Calculated properties

With HSE06@PBE, we obtain for InAlSb₂ in #160 a computed band gap of 1.09 eV.

With DFT-PBEsol, we obtain for the (001) surface of rock-salt PbTe (12.9 Å film) (remark: doubtful: the k-points may have missed a band edge, or a crossing of bands) a computed band gap of 1.10 eV. In the lab, bulk PbTe (rock salt, Fm-3m) shows a band gap of 0.19 eV (4 K, earlier experiment).

Calculations on the (001) surface of Fe₃Ni₂ in #71 (6.7 Å film) with DFT-PBE yield a computed band gap of 0.00 eV.

With DFT-PBE, we obtain for the (11-20) surface of Ga2Al2Sb3As in R3m (8.7 Å film) a computed band gap of 0.84 eV.

Calculations on rhombohedral SbI₃ with HSE06@PBE yield a computed band gap of 2.64 eV. As measured, it has a band gap of 2.2 eV.

With DFT-PBE, we obtain for the (112̄0) surface of PbSiC₂ in #160 (5.1 Å film) a computed band gap of 0.00 eV.

Calculations on the (110) surface of zinc-blende SiGe (7.9 Å film, hydrogen-capped) with GLLB-SC yield a computed band gap of 1.96 eV. As measured, Si0.5Ge0.5 (alloy, amorphous) has an optical gap of 1.45 eV (film, hydrogenated a-Si,Ge:H, about 50 at.% Ge, glow discharge, Tauc plot).

With BLYP, we obtain for CuRu in #123 a computed band gap of 0.00 eV.

Calculations on a (112̄0)-oriented film of CaSi₂ (about 8 Å thick) with DFT-PBEsol yield a computed band gap of 0.00 eV.

With DFT (LDA), we obtain for LuAlO₃ in #140 a computed band gap of 3.84 eV.

With HSE06+D3(BJ), we obtain for the (10-10) surface of wurtzite ZnSe in P63mc (14.0 Å film) a computed band gap of 2.61 eV. In experiments on bulk ZnSe (wurtzite, P63mc), the band gap is 2.83 eV.

Calculations on hcp Na with DFT (LDA) yield a computed band gap of 0.00 eV. When Na (bcc, Im-3m) is measured, the band gap is 0 eV (a metal, no gap).

Calculations on a (100)-oriented film of SrSnP (about 9 Å thick (on the ordered crystal's own axes), with Ga for the outermost Sn) with PBE+SOC yield a computed band gap of 0.00 eV.

With PBEsol+D3, we obtain for GaInO₃ in #155 a computed band gap of 1.60 eV. As measured, GaInO3 (β-Ga2O3 type, C2/m) has a band gap of 3.3 eV (approximate).

With DFT-PBE, we obtain for Mg3CdF8 in Cmmm a computed band gap of 4.96 eV.

Calculations on Sr₂ZrTiO₆ in #87 with DFT-r2SCAN yield a computed band gap of 3.10 eV.

Calculations on the (001) surface of rock-salt NiH (9.2 Å film) with DFT-PBE yield a computed band gap of 0.00 eV.

With HSE06+D3(BJ), we obtain for the (0001) surface of trigonal Te (5.9 Å film) a computed band gap of 0.88 eV. Experiment gives bulk Te (P3121) a band gap of 0.33 eV (0 K).

With GLLB-SC, we obtain for CdZnS2 in P3m1 a computed band gap of 2.73 eV.

With HSE06@PBE, we obtain for In₂GaAlP₄ in #8 a computed band gap of 1.74 eV. Experiment gives Al0.25Ga0.25In0.5P (alloy, F-43m) a band gap of 2.25 eV (disordered alloy, at direct-indirect crossover composition).

With HSE06@PBE, we obtain for a 2D sheet of gamma-InSe in #160 (2 layers) a computed band gap of 1.61 eV. Experiment gives InSe (gamma, layered, R3m) an optical gap of 1.9 eV (few layers, 2 layers, photoluminescence).

With DFT (LDA), we obtain for a (100)-oriented film of HfO₂ (about 9 Å thick, with Ti for the outermost Hf) a computed band gap of 1.55 eV.

With DFT-PBE, we obtain for the (001) surface of ZnSnO3 in C2/m (15.1 Å film) a computed band gap of 1.75 eV. In the lab, ZnSnO3 (phase not stated) shows a band gap of 3.5 eV (1e+20 carriers per cm³).

Calculations on CSi₁₁ in #5 with GFN1-xTB (tight binding) yield a computed band gap of 0.45 eV.